formula	symmetry	system	functional	remark	result	observed
ThIrPb	P-62m	-	PET-OMat-S (machine-learned potential)	without LO-TO splitting	highest zone-center phonon frequency 156 cm-1	-
rhombohedral C3Si2Zn2	No. 160	-	PET-OMat-S (machine-learned potential)	-	formation energy 0.42 eV/atom	-
PbSiS4	P-4m2	on the lattice of GeSiS4	r2SCAN+rVV10	-	computed smallest direct gap 0.968 eV	-
rhombohedral FeNi	No. 166	(0001) biaxial strain, ε = +1.5%	GGA-PBEsol	-	net magnetic moment 1.57 μB/atom	unstrained Fe0.5Ni0.5 (alloy, Fm-3m): saturation moment per atom = 1.69 μB (experimental value quoted from Swartzendruber et al.)
ITe	-	2D form, in-plane strain: -0.75%, biaxial	WC	-	electron affinity 4.60 eV	-
monoclinic Ge2Se3Sn4Te3	No. 10	-	rVV10	-	computed band gap 0.00 eV	-
CaGe2	P-3m1	-	PET-OMAD-S (machine-learned potential)	-	lowest optical phonon at the zone centre (negative if imaginary) 155.2 cm⁻¹	-
scheelite-type HfO4Si	No. 88	-	PET-OMat-S (machine-learned potential)	-	volume 9.9 Å³/atom	HfO4Si (I41/amd): volume = 10.73 Å³/atom (diffraction)
face-centered cubic Mo	-	-	LDA (VWN)	-	computed band gap 0.00 eV	Mo (phase not stated): band gap = 0 eV (a metal, no gap)
double perovskite Ba2NiMoO6	Fm-3m	at 4.5 GPa	GGA-PBE	-	computed band gap 0.90 eV	-
rock-salt AgCl	-	(001) in-plane biaxial strain of +1%, no out-of-plane cell relaxation	PBEsol+D3(BJ)	-	hole mass (harmonic mean over directions) 0.646 m_e; energy relative to the unstrained cell 1.680 meV/atom; mean in-plane stress, positive in tension 1.305 GPa	-
orthorhombic N3NbTi2	No. 71	-	SevenNet-l3i5 (machine-learned potential)	-	formation energy -1.50 eV/atom	-
cubic BiNaO6Ti2	No. 225	-	GGA-PBEsol	-	formation energy -2.43 eV/atom	-
rhombohedral AgInLi4Sn2	No. 166	-	PET-OMat-S (machine-learned potential)	-	lowest optical phonon at the zone centre (negative if imaginary) 51.71 cm⁻¹	-
orthorhombic N3NbTaTi	No. 44	+0.5% axial strain in the [010] direction	GGA-PBE	-	density of states within about 0.2 eV of the Fermi level 0.429 states/eV per atom; energy relative to the unstrained cell 0.402 meV/atom; uniaxial stress, positive in tension 3.043 GPa	-
rhombohedral Cr2Te3	No. 148	+3.6% axial strain in the [0001] direction	r2SCAN+rVV10	-	largest spin moment on one atom 3.065 μB	unstrained Cr2Te3 (P-31c): ordered moment = 2.1 μB (for Cr, neutron diffraction)
cubic CaO6Pb2W	No. 225	-	HSE06@PBE	-	computed band gap 4.06 eV	-
B2 CoFe	-	-	r2SCAN meta-GGA	-	bulk modulus 197 GPa	bulk modulus = 188 GPa (300 K)
trigonal CdPtSe2	No. 164	-	SevenNet-0 (machine-learned potential)	-	volume 26.9 Å³/atom	-
orthorhombic AlCdInO4	No. 74	(001) biaxial strain, ε = -2.4%	GGA-PBE	-	volume 12.3 Å³/atom	-
perovskite CaO3Ru	-	-1.6% axial strain in the [100] direction	CHGNet 0.3.0 (machine-learned potential)	-	volume 11.7 Å³/atom	unstrained CaO3Ru (Pnma): volume = 11.29 Å³/atom (diffraction)
Bi2GeTe4	-	2D form	GGA-PBEsol	-	computed band gap 0.90 eV	-
tetragonal ordered Ge0.25Si0.75	No. 115	-	PET-OMat-S (machine-learned potential)	-	volume 21.1 Å³/atom	-
tetragonal Cd2Te3Zn	No. 119	P = 1 GPa	HSE06@PBE	-	computed band gap 1.70 eV	-